ilmenite-type sodium metaniobate was studied in PBE+D3(BJ)-ATM, where its elastic tensor component C33 equals 99.47 GPa, its elastic tensor component C44 equals 29.40 GPa, its Voigt-Reuss-Hill Poisson ratio ν_VRH equals 0.290, its polycrystalline longitudinal elastic wave velocity v_l equals 5.730 km s⁻¹, its polycrystalline shear wave velocity equals 3.115 km s⁻¹ and its Debye temperature Θ_D from the average sound velocity equals 441.4 K. MoSSe (P-3m1) was studied in GFN1-xTB (tight binding) (remark: doubtful: it relaxed to a cell whose proportions differ from the given one's by over 8%), where its elastic tensor component C33 equals 61.59 GPa, its elastic tensor component C44 equals 5.79 GPa and its Voigt-Reuss-Hill Poisson ratio ν_VRH equals 0.304. In the lab, SiO2 (P3221) shows a C33 of 107.2 GPa (alpha quartz, single crystal), a C44 of 58.2 GPa (experiment quoted from Kushibiki et al.), a longitudinal speed of sound of 5970 m/s, or 5.97 km/s (quartz, mean over crystal orientations), a transverse speed of sound of 4.09 km/s (295 K, Voigt-Reuss-Hill average of measured elastic constants) and a Debye temperature of 602 K (hexagonal, from elastic constants, from elastic data). Within PBEsol, alpha-quartz silicon(IV) oxide (P3_221) is found to have an elastic tensor component C33 of 88.64 GPa, an elastic tensor component C44 of 52.48 GPa, a polycrystalline longitudinal elastic wave velocity v_l of 5.649 km s⁻¹, a polycrystalline shear wave velocity of 3.914 km s⁻¹ and a Debye temperature Θ_D from the average sound velocity of 540.3 K. Within PBEsol, In3Ga2AlN6 (P3m1) is found to have an elastic tensor component C33 of 311.9 GPa, an elastic tensor component C44 of 57.39 GPa, a Voigt-Reuss-Hill Poisson ratio ν_VRH of 0.305, a H_V (empirical estimate) of 10.68 GPa, a polycrystalline longitudinal elastic wave velocity v_l of 6.359 km s⁻¹ and a polycrystalline shear wave velocity of 3.371 km s⁻¹. ThPd4Al8 (I4/mmm) was studied in r2SCAN, where its elastic tensor component C33 equals 246.3 GPa, its elastic tensor component C44 equals 66.52 GPa, its Voigt-Reuss-Hill Poisson ratio ν_VRH equals 0.262, its polycrystalline longitudinal elastic wave velocity v_l equals 5.917 km s⁻¹, its polycrystalline shear wave velocity equals 3.360 km s⁻¹ and its Debye temperature Θ_D from the average sound velocity equals 437.8 K. Within PBEsol, IrO2 (iridium(IV) oxide) (P4_2/mnm) is found to have an elastic tensor component C33 of 667.1 GPa and an elastic tensor component C44 of 112.2 GPa. AlBNSb (P3m1) was studied in r2SCAN, where its elastic tensor component C33 equals 268.7 GPa, its elastic tensor component C44 equals 20.99 GPa and its Voigt-Reuss-Hill Poisson ratio ν_VRH equals 0.308. Within r2SCAN+D3(BJ), MoTaS4 (P-6m2) is found to have an elastic tensor component C33 of 56.23 GPa, an elastic tensor component C44 of 11.81 GPa and a Voigt-Reuss-Hill Poisson ratio ν_VRH of 0.252. Within PBEsol, AlInGa2O6 (R3) is found to have an elastic tensor component C33 of 307.7 GPa, an elastic tensor component C44 of 80.07 GPa, a Voigt-Reuss-Hill Poisson ratio ν_VRH of 0.300, a polycrystalline longitudinal elastic wave velocity v_l of 7.240 km s⁻¹, a polycrystalline shear wave velocity of 3.870 km s⁻¹ and a Debye temperature Θ_D from the average sound velocity of 595.8 K. Within PBEsol, Cd2Zn2S3Se (P3m1) is found to have an elastic tensor component C33 of 122.5 GPa, an elastic tensor component C44 of 18.74 GPa, a Voigt-Reuss-Hill Poisson ratio ν_VRH of 0.345, a polycrystalline longitudinal elastic wave velocity v_l of 4.385 km s⁻¹, a polycrystalline shear wave velocity of 2.132 km s⁻¹ and a Debye temperature Θ_D from the average sound velocity of 251.9 K. InAl2As3 (P3m1) was studied in PBEsol, where its elastic tensor component C33 equals 128.3 GPa, its elastic tensor component C44 equals 30.07 GPa, its Voigt-Reuss-Hill Poisson ratio ν_VRH equals 0.278, its H_V (empirical estimate) equals 5.201 GPa, its polycrystalline longitudinal elastic wave velocity v_l equals 5.029 km s⁻¹ and its polycrystalline shear wave velocity equals 2.789 km s⁻¹. Within vdW-DF-cx, RbSr3AsSe2 (P4/mmm) is found to have an elastic tensor component C33 of 102.4 GPa, an elastic tensor component C44 of 11.30 GPa, a Voigt-Reuss-Hill Poisson ratio ν_VRH of 0.274, a polycrystalline longitudinal elastic wave velocity v_l of 3.899 km s⁻¹, a polycrystalline shear wave velocity of 2.176 km s⁻¹ and a Debye temperature Θ_D from the average sound velocity of 218.6 K. Experimentally, unstrained AlN (P63mc) has a C33 of 389 GPa and a transverse speed of sound of 6280 m/s (ceramic). Experimentally, unstrained AlN (wurtzite, P63mc) has a C44 of 120 GPa (300 K), a Poisson's ratio of 0.239, a longitudinal speed of sound of 10127 m/s and a Debye temperature of 1150 K. Within LDA, w-aluminium nitride (at the lattice parameters of GaN) is found to have an elastic tensor component C33 of 327.4 GPa, an elastic tensor component C44 of 106.9 GPa, a Voigt-Reuss-Hill Poisson ratio ν_VRH of 0.191, a polycrystalline longitudinal elastic wave velocity v_l of 10.13 km s⁻¹, a polycrystalline shear wave velocity of 6.267 km s⁻¹ and a Debye temperature Θ_D from the average sound velocity of 922.7 K. Within PBE+D3(BJ), ReSSe (P-6m2) is found to have an elastic tensor component C33 of 72.86 GPa and an elastic tensor component C44 of 25.39 GPa. Within PBE, MgPb (R-3m) is found to have an elastic tensor component C33 of 55.51 GPa, an elastic tensor component C44 of 14.24 GPa, a Voigt-Reuss-Hill Poisson ratio ν_VRH of 0.336, a polycrystalline longitudinal elastic wave velocity v_l of 2.793 km s⁻¹, a polycrystalline shear wave velocity of 1.389 km s⁻¹ and a Debye temperature Θ_D from the average sound velocity of 154.8 K. Within PBE+D3(BJ), Cd2ZnS2Se (P3m1) is found to have an elastic tensor component C33 of 100.2 GPa, an elastic tensor component C44 of 13.39 GPa, a Voigt-Reuss-Hill Poisson ratio ν_VRH of 0.364, a polycrystalline longitudinal elastic wave velocity v_l of 4.036 km s⁻¹, a polycrystalline shear wave velocity of 1.865 km s⁻¹ and a Debye temperature Θ_D from the average sound velocity of 215.4 K. In the lab, NbO2 (tetragonal, I41/a) shows a Poisson's ratio of 0.318 (298 K, Hill average from single-crystal constants, ultrasonic pulse). Within LDA, rutile niobium(IV) oxide is found to have an elastic tensor component C33 of 362.2 GPa, an elastic tensor component C44 of 92.82 GPa and a Voigt-Reuss-Hill Poisson ratio ν_VRH of 0.340. Within PBEsol, Cu2AlGaO4 (P-3m1) is found to have an elastic tensor component C33 of 538.9 GPa, an elastic tensor component C44 of 33.46 GPa, a Voigt-Reuss-Hill Poisson ratio ν_VRH of 0.322, a polycrystalline longitudinal elastic wave velocity v_l of 6.839 km s⁻¹, a polycrystalline shear wave velocity of 3.506 km s⁻¹ and a Debye temperature Θ_D from the average sound velocity of 535.0 K. Within r2SCAN, SnSi5 (P3m1) is found to have an elastic tensor component C33 of 180.5 GPa, an elastic tensor component C44 of 50.81 GPa, a Voigt-Reuss-Hill Poisson ratio ν_VRH of 0.220, a H_V (empirical estimate) of 8.600 GPa, a polycrystalline longitudinal elastic wave velocity v_l of 7.031 km s⁻¹ and a polycrystalline shear wave velocity of 4.214 km s⁻¹. ThPb2 (P4/nmm) was studied in r2SCAN, where its elastic tensor component C33 equals 103.7 GPa, its elastic tensor component C44 equals 2.77 GPa and its Voigt-Reuss-Hill Poisson ratio ν_VRH equals 0.386. InS (indium(II) sulfide) (R3m) was studied in PBE+D3(BJ), where its elastic tensor component C33 equals 35.57 GPa, its elastic tensor component C44 equals 11.67 GPa and its Voigt-Reuss-Hill Poisson ratio ν_VRH equals 0.259. Within PBE, K2Ca2AsSb (P4mm) is found to have an elastic tensor component C33 of 32.61 GPa, an elastic tensor component C44 of 6.57 GPa, a Voigt-Reuss-Hill Poisson ratio ν_VRH of 0.283, a polycrystalline longitudinal elastic wave velocity v_l of 3.544 km s⁻¹, a polycrystalline shear wave velocity of 1.950 km s⁻¹ and a Debye temperature Θ_D from the average sound velocity of 194.5 K. ZrTi2N2O (I4mm) was studied in PBEsol, where its elastic tensor component C33 equals 522.8 GPa, its elastic tensor component C44 equals 95.23 GPa, its Voigt-Reuss-Hill Poisson ratio ν_VRH equals 0.271, its polycrystalline longitudinal elastic wave velocity v_l equals 8.409 km s⁻¹, its polycrystalline shear wave velocity equals 4.713 km s⁻¹ and its Debye temperature Θ_D from the average sound velocity equals 717.4 K. In experiments on S (amorphous, glassy), the Poisson's ratio is 0.379 (273 K). S (P3121) was studied in PBE+D3(BJ), where its elastic tensor component C33 equals 123.7 GPa, its elastic tensor component C44 equals 11.78 GPa and its Voigt-Reuss-Hill Poisson ratio ν_VRH equals 0.259. Within PBE, Li3LaPBi (P3m1) is found to have an elastic tensor component C33 of 94.26 GPa, an elastic tensor component C44 of 27.06 GPa, a Voigt-Reuss-Hill Poisson ratio ν_VRH of 0.229, a polycrystalline longitudinal elastic wave velocity v_l of 4.004 km s⁻¹, a polycrystalline shear wave velocity of 2.374 km s⁻¹ and a Debye temperature Θ_D from the average sound velocity of 283.2 K. MoSTe (P6_3mc) was studied in r2SCAN+D3(BJ)-ATM+SOC, where its elastic tensor component C33 equals 51.84 GPa, its elastic tensor component C44 equals 17.54 GPa and its Voigt-Reuss-Hill Poisson ratio ν_VRH equals 0.210. Experimentally, CdSe (P63mc) has a C33 of 83.6 GPa (single crystal, 298 K), a C44 of 13 GPa (hexagonal, 298 K, ultrasound), a Poisson's ratio of 0.37, a longitudinal speed of sound of 3.68 km/s (polycrystal, 295 K, ultrasonic pulse-echo), a transverse speed of sound of 1.59 km/s and a Debye temperature of 181 K. Within PBE, hexagonal cadmium(II) selenide is found to have an elastic tensor component C33 of 73.33 GPa, an elastic tensor component C44 of 12.72 GPa, a Voigt-Reuss-Hill Poisson ratio ν_VRH of 0.354, a polycrystalline longitudinal elastic wave velocity v_l of 3.483 km s⁻¹, a polycrystalline shear wave velocity of 1.657 km s⁻¹ and a Debye temperature Θ_D from the average sound velocity of 178.9 K. Measurements on TlSe (I4/mcm) find a Debye temperature of 180 K (tetragonal). tetragonal thallium monoselenide was studied in PBE, where its elastic tensor component C33 equals 58.60 GPa, its elastic tensor component C44 equals 5.94 GPa, its Voigt-Reuss-Hill Poisson ratio ν_VRH equals 0.317, its polycrystalline longitudinal elastic wave velocity v_l equals 2.071 km s⁻¹, its polycrystalline shear wave velocity equals 1.073 km s⁻¹ and its Debye temperature Θ_D from the average sound velocity equals 114.8 K. Within PBE, LiAsSe2 (R-3m) is found to have an elastic tensor component C33 of 66.94 GPa, an elastic tensor component C44 of 23.51 GPa, a Voigt-Reuss-Hill Poisson ratio ν_VRH of 0.225, a polycrystalline longitudinal elastic wave velocity v_l of 4.205 km s⁻¹, a polycrystalline shear wave velocity of 2.506 km s⁻¹ and a Debye temperature Θ_D from the average sound velocity of 299.1 K. Ag2AlGaTe4 (I-4) was studied in PBE, where its elastic tensor component C33 equals 53.72 GPa and its elastic tensor component C44 equals 22.53 GPa. Y3GaN4 (R-3m) was studied in r2SCAN, where its elastic tensor component C33 equals 343.0 GPa, its elastic tensor component C44 equals 83.19 GPa, its Voigt-Reuss-Hill Poisson ratio ν_VRH equals 0.328, its polycrystalline longitudinal elastic wave velocity v_l equals 6.617 km s⁻¹, its polycrystalline shear wave velocity equals 3.349 km s⁻¹ and its Debye temperature Θ_D from the average sound velocity equals 471.5 K. InAlAs2 (P3m1) was studied in PBE, where its elastic tensor component C33 equals 119.8 GPa, its elastic tensor component C44 equals 25.38 GPa, its Voigt-Reuss-Hill Poisson ratio ν_VRH equals 0.271, its H_V (empirical estimate) equals 4.640 GPa, its polycrystalline longitudinal elastic wave velocity v_l equals 4.618 km s⁻¹ and its polycrystalline shear wave velocity equals 2.589 km s⁻¹.